First-principles data

r²SCANh predicts that HfVBr6 in P-31m (spins parallel) has a magnetic moment of 0.4 Bohr magnetons per atom. HSE12 predicts that CoNi in Pmma (at 10 GPa) has a magnetic moment of 1.3 Bohr magnetons per atom. In the lab, CoNi (alloy, Fm-3m) at ambient pressure shows a saturation moment per atom of 1.235 μB (magnetic induction).